Calculations on NbSnS2Se2 (space group P-3m1) (+2.4% biaxial strain in the (0001) plane, other dimensions held) with HSE06+D3(BJ) yield a computed bandgap of 0.00 eV. With LDA, we obtain for tetragonal TiNbMoAl5 (space group P4/mmm) an average DOS within approximately ±0.2 eV of the Fermi level of 0.654 states/eV per atom. Calculations on trigonal GaAl2PN2 (space group P3m1) with PBEsol (remark: without LO-TO splitting) yield a highest Γ-point phonon frequency of 699 cm-1. With SCAN+rVV10, we obtain for rhombohedral Sr2PtAu3 (space group R-3m) (remark: doubtful: it includes the strain energy of another functional's geometry) a formation enthalpy of -0.78 eV/atom. With HSE06, we obtain for trigonal ordered Ga0.75Al0.25As0.5Sb0.5 (space group P3m1) (remark: doubtful: the gap is so narrow that the bands may be inverted) a hole effective mass m_h* harmonically averaged over directions of 0.119 m_e. With r2SCAN+D4, we obtain for rhombohedral K4ZnSb2 (space group R-3m) ((10-10) in-plane biaxial strain of +1%) a computed E_g (direct) of 1.311 eV. Calculations on tetragonal PrSeF (space group P4/nmm) (in the PrSF lattice) with PBEsol yield an avg. NN distance r_NN of 2.609 angstrom and a ⟨d⟩ from the Se site to its 13 NNs of 3.122 angstrom. With OFR2, we obtain for RbGeP (space group R3m) a hole effective mass m_h* harmonically averaged over directions of 0.304 m_e. Calculations on monoclinic BeMg3Te4 (space group Cm) with PBEsol yield a total (electronic + ionic) dielectric constant of 8.5. With HSE06, we obtain for trigonal NbV3W2 (space group P3m1) a computed bandgap of 0.00 eV. Calculations on CsBeBr3 (space group C2/m) with r²SCAN yield a formation enthalpy of -1.69 eV/atom. With r²SCAN, we obtain for monoclinic Sr2Ca2Zn2P2BiSb (space group Cm) a hole effective mass m_h* harmonically averaged over directions of 0.324 m_e. Calculations on orthorhombic CdBeSSe (space group Pmn21) ((001) in-plane biaxial strain of +2.4%) with HSE06 yield a computed bandgap of 2.91 eV. With PET-MAD-S 1.6 (machine-learned potential), we obtain for orthorhombic TaNb2 (space group Cmcm) a bulk modulus B_0 of 114 GPa. Calculations on T-YNbO4 with PET-MAD-S 1.6 (machine-learned potential) yield a cell volume per atom of 12.4 Å3/atom. Measurements on YNbO4 (C2/c) find a volume of 12.22 Å³/atom (diffraction). With PBEsol, we obtain for hexagonal SrSi2 (space group P63/mmc) a ρλ figure of merit for basal-plane transport of 13.86 10⁻¹⁶ Ω m², a product of resistivity and electron mean free path along the c direction of 26.58 10⁻¹⁶ Ω m², a relative total energy (I41/amd phase taken as zero) of 39.22 meV/atom, a ν_VRH of 0.298, a longitudinal acoustic velocity (polycrystalline average) of 5.176 km/s and a S-wave velocity of the polycrystalline material of 2.775 km/s. Calculations on H4SnNCl3 (space group R3) (at 4.5 GPa) with LDA (remark: without LO-TO splitting) yield a highest Γ-point phonon frequency of 3269 cm-1. With HSE06, we obtain for monoclinic BaAu2SiSe2Te2 (space group C2) (in the BaAg2SiSe2Te2 lattice) a computed E_g (direct) of 0.908 eV. With HSE06+D3(BJ), we obtain for orthorhombic SiO2 (space group Ibam) (at 6 gigapascals) a lowest zone-center optical phonon frequency (negative if imaginary) of 250.0 cm-1. With PET-MAD-S 1.6 (machine-learned potential), we obtain for chalcopyrite CdGeAs2 (space group I-42d) a cell volume per atom of 25.3 Å3/atom. Calculations on tetragonal Co3TlAl2 (space group P4/mmm) (in the Co3GeAl2 lattice) with HSE12 yield a computed bandgap of 0.00 eV. With SevenNet-l3i5 (machine-learned potential), we obtain for monoclinic K2CuGaF6 (space group C2/m) a cell volume per atom of 19.0 Å3/atom. Calculations on monoclinic ordered Cd0.25Hg0.25Zn0.5S (space group Cm) (-0.75% axial strain in the [010] direction) with HLE16 yield a computed bandgap of 2.22 eV. Calculations on Sc2SbSe (space group R-3m) with LDA yield an average DOS within approximately ±0.2 eV of the Fermi level of 0.475 states/eV per atom and an average Fermi velocity of 4.932 10⁵ m/s.